r2SCAN+rVV10 predicts that zinc-blende TlSb has a ρ_calc of 7.37 g/cm^3, an energy relative to competing phases of 154 meV atom⁻¹, an E_coh per atom of 2.44 eV/atom and an electronic DOS g(E_F) of 0.07 per eV per atom. r2SCAN+U gives MnO (P63/mmc) a ρ_calc of 5.37 g/cm^3 and an energy relative to competing phases of 23 meV atom⁻¹. Experiment gives MnO (Fm-3m) a density of 5.43 g/cm³ (293 K). r2SCAN+U gives ZnCo3Fe7GeO16 (Cm, #8) a bulk modulus K of 178 GPa. r2SCAN+rVV10 predicts that Sc2SbS5 (Imm2, #44) has a ρ_calc of 3.41 g/cm^3, an energy relative to competing phases of 40 meV atom⁻¹ and an E_coh per atom of 4.77 eV/atom. r2SCAN predicts that Ti2ReIr (P4/mmm, #123) has an enthalpy of formation of -0.82 eV/atom. r2SCAN+rVV10 gives Hg3BeS4 (P2/c, #13) a V/N of 21.6 Å³ per atom. r2SCAN predicts that the (101) face of WO2 (Pnma, #62) has a surface energy per unit area of 0.66 J/m^2. r2SCAN+rVV10 predicts that Ta2VBi (P4_2/mmc, #131) has an enthalpy of formation of 0.20 eV/atom. r2SCAN+U predicts that Cu8W3MoTc4O24 (R-3, #148) has a shear modulus of 80 GPa and a modulus of elasticity of 215 GPa. r2SCAN gives the (11-1) face of Li3AlF6 (C2/m, #12) a VBM depth below vacuum of 9.12 eV. r2SCAN predicts that CuNiF8 (C2, #5) has a magnetic moment per atom of 0.10 μB/atom. r2SCAN+rVV10 gives V3PdSb3 (P2_1, #4) a V/N of 19.2 Å³ per atom. r2SCAN gives the (100) surface of K2TiAs2 (Ibam) a surface energy per unit area of 0.31 J/m^2. r2SCAN predicts that CaNiAu5As3 (P1, #1) has a magnetic moment per atom of 0.00 μB/atom. the RPA on the volume (on r2SCAN's orbitals) gives Ca2(CN2)Cl2 (C2/m) a volume in the random-phase approximation of 18.09 Å³ per atom. r2SCAN+U gives delta-Ga2O3 a ρ_calc of 6.26 g/cm^3. Measurements on Ga2O3 (α, R-3c) find a density of 6.48 g/cm³ (293 K). HSE06 gives Be3SiB2 (P31) a calculated bandgap energy of 0.75 eV. r2SCAN+U predicts that MnScAlO4 (R3m, #160) has a net magnetization μ₀M with unconstrained spin directions of 0.00 T and a resultant moment per magnetic site with spin orientations relaxed of 0.00 Bohr magnetons. r2SCAN gives the (110) face of TaFe2 (Fd-3m, #227) a surface energy per unit area of 2.93 J/m^2. r2SCAN gives ZrNb2Fe5 (P63mc) a max. atomic moment of 2.62 Bohr magnetons, a spontaneous magnetization of 1.01 T, an abs((N_↑ − N_↓)/(N_↑ + N_↓)) at E_F of 18 % and a min(E_non-FM) − E_FM of 32 meV per magnetic atom. r2SCAN predicts that La2PdIrO6 (P2_1/c, #14) has an enthalpy of formation of -2.21 eV/atom. r2SCAN+U predicts that NiPd2F6 (P2_1/c, #14) has a max. atomic moment of 1.74 Bohr magnetons, a spontaneous magnetization of 0.00 T and a min(E_non-FM) − E_FM of -65 meV per magnetic atom. r2SCAN gives NbSnSb (Fmmm, #69) a V/N of 22.1 Å³ per atom. r2SCAN gives Zn3MnVN4 (P2_1, #4) a ρ_calc of 5.46 g/cm^3, an energy relative to competing phases of 95 meV atom⁻¹, an E_coh per atom of 3.93 eV/atom and an electronic DOS g(E_F) of 0.19 per eV per atom. r2SCAN gives the (101) surface of Ag2TaSbO6 (Imm2) a surface energy per unit area of 1.01 J/m^2. HSE06 predicts that K6PbMgSc4S12 (P2/m, #10) has a calculated bandgap energy of 1.31 eV. r2SCAN+rVV10 predicts that ScHfMnCo3 (R3m, #160) has an enthalpy of formation of -0.28 eV/atom. r2SCAN gives ZnAl2Se4 (P-42c, #112) an enthalpy of formation of -0.86 eV/atom. r2SCAN predicts that ScGa3N4 (P3m1, #156) has a magnetic moment per atom of 0.01 μB/atom. r2SCAN predicts that BaRu2O5 (P-3m1, #164) has a ρ_calc of 6.88 g/cm^3, an energy relative to competing phases of 37 meV atom⁻¹, an E_coh per atom of 5.29 eV/atom and an electronic DOS g(E_F) of 0.27 per eV per atom. PBEsol+DMFT at 600 K with a fixed double counting predicts that LuZrMnB6 (Pbam, #55) (double counting: fixed, kelvin: 600) has a magnetic-ion contribution to the states at the poorer edge of the DMFT gap (0 if there is no gap or a wide band sets it) of 0.00 % and an average long-lived magnetic moment of the Mn atoms from DMFT of 0.20 Bohr magnetons. r2SCAN+rVV10 gives MnN (P6_3/mmc, #194) a bulk modulus K of 197 GPa. Measurements on MnN (I4/mmm) find a bulk modulus of 173 GPa (powder, X-ray diffraction in a diamond anvil cell).